Sr₂MnReO₆ (Fm-3m, no. 225)
functional: PBE+U
atomic volume: 13.3 Å³ per atom

La2Co3 (Cmce), +2% biaxial strain in the (001) plane, other dimensions held
functional: DFT (PBEsol)
N(E) within ~0.2 eV of E_F: 1.031 states/eV per atom
spin polarization near the Fermi level: -31.48 %
average of the two in-plane principal stresses (tension taken as positive): 3.337 GPa

ZrSiO4 (Cmmm)
functional: MACE-MPA-0 (machine-learned potential)
atomic volume: 10.5 Å³ per atom
lab value: ZrSiO4 (I41/amd): volume = 10.94 Å³/atom (diffraction)

ordered In₀.₅Al₁.₅O₃ (R3, no. 146)
functional: DFT (PBEsol)
atomic volume: 9.5 Å³ per atom